Simulation summary

| Formula | Space group | System | Method | Remark | Result | experiment |
|---|---|---|---|---|---|---|
| Mg2CdZnO4 | R-3m | - | PET-OMat-S (machine-learned potential) | without LO-TO splitting | highest zone-center phonon 596 cm-1 | - |
| tetragonal WFe₃Si₂ | P4/mmm | uniaxial strain ∥ [100]: -0.75% | DFT (LDA) | - | density of states within about 0.2 eV of the Fermi level 0.550 states/eV per atom | - |
| rock-salt NaBr | Fm-3m | - | PBEsol+D3(BJ) | - | volume 24 Å³/atom | volume = 26.64 Å³/atom (diffraction) |
| TiRu | Pnma | - | vdW-DF-cx | - | calculated band gap 0.0 eV | TiRu (B2, Pm-3m): band gap = 0 eV (a metal, no gap) |
| cubic KVCl₆ | F-43m | - | DFT-r2SCAN | - | lattice constant a 9.694 Å; density 2.208 g/cm³; mean distance to the nearest neighbour 2.410 Å; mean distance from Cl to its nearest neighbour 2.264 Å | - |
| Al2C | P-3m1 | - | r2SCAN+D3(BJ) | - | volume 12 Å³/atom | - |
| orthorhombic Co₄HfZrSi₄ | Cmmm | - | DFT-r2SCAN | - | calculated band gap 0.0 eV | - |
| A15 trivanadium silicide | - | - | PET-MAD-S 1.6 (machine-learned potential) | - | lowest optical phonon at the zone centre (negative if imaginary) 171.5 cm⁻¹ | - |
| monoclinic Pb₆S₂Te₃Se | Cm | - | PET-OMat-S (machine-learned potential) | - | formation energy -0.5 eV/atom | - |
| trigonal Cr₂FeIr₉ | P-3m1 | - | DFT-r2SCAN | doubtful: two programs disagree under PBEsol | density of states within about 0.4 eV of the Fermi level 0.770 states/eV per atom | - |
| tetragonal MgCdPbZnSe₄ | I-4 | uniaxial strain ∥ [110]: +1% | DFT-r2SCAN | - | lattice constant c 11.68 Å; density 5.234 g/cm³; mean distance to the nearest neighbour 2.562 Å; shortest distance from Se to its first shell of neighbours 2.459 Å; longest distance from Se to its first shell of neighbours 2.950 Å; mean transverse strain -0.491 % | - |
| TiCoSi | P4/nmm | - | BEEF-vdW | - | density of states within about 0.2 eV of the Fermi level 0.846 states/eV per atom; shear modulus (Hill average) 90.99 GPa; Young's modulus (Hill average) 231.8 GPa; elastic constant C11 252.5 GPa; elastic constant C12 144.9 GPa; elastic constant C13 101.7 GPa | - |
| rhombohedral Cd₂Al₃InO₈ | R-3m | - | DFT-r2SCAN | - | volume 11 Å³/atom | - |
| tetragonal WCuAl₂ | I4/mmm | - | MACE-MPA-0 (machine-learned potential) | - | lowest optical phonon at the zone centre (negative if imaginary) 61.33 cm⁻¹ | - |
| Cs2ZrF6 | P-3m1 | - | DFT-PBEsol | - | lowest optical phonon at the zone centre (negative if imaginary) 50.57 cm⁻¹; mean electronic relative permittivity 2.369; long-wavelength refractive index (mean over directions) 1.539; birefringence (extraordinary less ordinary index) -0.027 | - |
| orthorhombic HfTaMo₂C₄ | Cmmm | - | r2SCAN+SOC | - | volume 11 Å³/atom | - |
| ZnAu2Sn | Fm-3m | on the lattice of MgAu2Sn | DFT-HSE06 | - | density of states within about 0.2 eV of the Fermi level 0.382 states/eV per atom; mean Fermi velocity 12.80 10⁵ m/s | - |
| tetragonal BiCuSeO | P4/nmm | (001) biaxial strain, ε = -1.5% | DFT-PBEsol | - | strain normal to the (001) plane 1.910 % | - |
| rhombohedral CdInPS | R3m | uniaxial strain ∥ [0001]: +2.4% | PBEsol0 | - | calculated smallest direct gap 1.925 eV | - |
| monoclinic barium gallate | P2₁ | - | DFT-HSE06 | - | volume 16 Å³/atom | - |
| Si2SeS2 | Cc | - | MACE-MPA-0 (machine-learned potential) | - | shear modulus (Hill average) 6.92 GPa; Young's modulus (Hill average) 17.49 GPa; Poisson's ratio (Hill average) 0.263; longitudinal speed of sound in a polycrystal 3.179 km/s; transverse speed of sound in a polycrystal 1.803 km/s; elastic Debye temperature 189.8 K | - |
| hexagonal Y₃AuNiCuAl₃ | P-6 | - | DFT-HSE06 | - | calculated band gap 0.0 eV | - |
| GaAl2As3 | Imm2 | - | optB86b-vdW | - | calculated smallest direct gap 1.411 eV | - |
| monoclinic Tl₂TeSeO₆F₂ | Pm | - | DFT-r2SCAN | doubtful: the cell and its end members may not have kept one structure | energy of mixing from TlSeO3F and TlTeO3F in the P21/m structure -0.872 meV/atom | - |